DFT results

1. AuCrO2 (space group R-3m), neutral Cr vacancy, 28-atom cell, from the pure elements: DFT (PBE) formation energy 3.41 eV
2. SnGe3 (space group P3m1): RPBE density of electronic states g(E) within roughly 0.4 eV on either side of the Fermi level 0.095 states/eV per atom
3. LaCuOSe (space group P4/nmm), (100) surface, 6.1 Å film: DFT (PBEsol) electron affinity 2.32 eV
4. MnSi2 (space group I4/mcm), (101) surface, 9.0 Å film: r2SCAN meta-GGA (remark: doubtful) density of electronic states g(E) within roughly 0.2 eV on either side of the Fermi level 0.675 states/eV per atom
5. (001)-oriented Pb2SeTe surface (space group P-1), 7.3 Å slab: HSE06@PBE calculated smallest direct gap 0.758 eV; vs observed: bulk PbSe0.5Te0.5 (alloy, Fm-3m): band gap = 0.3 eV (300 K, optical gap)
6. trigonal Te (space group P3121), (0001) surface, 8.0 Å film: r2SCAN meta-GGA (remark: doubtful: it includes the strain energy of another functional's geometry) γ_surf 0.59 J m-2
7. Ba2ZrSnO6 (space group Fm-3m), neutral Sn antisite on the Zr site, supercell of 40 atoms: DFT (PBE) calculated largest gap near EF 2.608 eV, calculated ε(lowest unoccupied) − ε(highest occupied) 2.608 eV; vs observed: undoped BaZr0.5Sn0.5O3 (alloy, Pm-3m): band gap = 4.2 eV (UV-vis diffuse reflectance at room temperature)
8. BaPbAlTaO6 (space group F-43m): DFT (PBE) me* 0.44 m_e
9. Pb2SSe (space group Pmmn), N on the Se site, 1/8 substitution: DFT (PBE) unit-cell edge length a 4.277 Å, b-axis lattice constant 6.056 Å, cell length c 8.647 Å, average of the 6 shortest interatomic distances from the doping site 2.850 Å, per-atom volume change ΔV/V0 -2.192 %
10. TaW5N6 (space group P3m1), O on the N site (site 1 of 6), O doping level: 5.56%: DFT (PBE) density of electronic states g(E) within roughly 0.4 eV on either side of the Fermi level 0.668 states/eV per atom
11. LuY2Ni3Sb3 (space group P3m1): PET-OMat-S+D3(BJ) (machine-learned potential) mean atomic volume 20.2 Å³ per atom
12. In2GaAlP4 (space group P1), Zn on the Ga site, -2% biaxial strain in the (001) plane (indexed on the ordered cell), 1 in 4: r2SCAN meta-GGA calculated largest gap near EF 1.633 eV, calculated ε(lowest unoccupied) − ε(highest occupied) 0.000 eV; vs observed: undoped Al0.25Ga0.25In0.5P (alloy, F-43m): band gap = 2.25 eV (disordered alloy, at direct-indirect crossover composition)
13. CrFeO3 (space group R-3), Cd on the Fe site, 1/8 substitution: r²SCAN+rVV10 total magnetic moment per cell 12 μB, highest spin magnetic moment among all atomic sites 3.778 μB
14. (010)-oriented PtPdGeSi surface (space group Pmc2_1), 12.3 Å slab: r2SCAN meta-GGA (remark: doubtful: it includes the strain energy of another functional's geometry) γ_surf 1.85 J m-2
15. HfZrMo4 (space group F-43m): optB88-vdW density of electronic states g(E) within roughly 0.4 eV on either side of the Fermi level 0.631 states/eV per atom
16. (001)-oriented CoFe surface (space group Imma), 11.9 Å slab: EAM (force field) γ_surf 1.77 J m-2